Simulation summary

| compound | symmetry | case | expt. | theory | result |
|---|---|---|---|---|---|
| Br9 Cs3 Sb2 | P-3m1 | using the r2SCAN-rVV10 relaxed structure | optical gap 2.3 eV (powder) | G0W0 from r2SCAN, plus r2SCAN's shift by spin-orbit coupling | computed bandgap energy 3.05 eV |
| K1 P3 Si2 | C2/c | r2SCAN-optimized structure | - | DD-RSH-CAM | computed E_g (direct) 2.00 eV |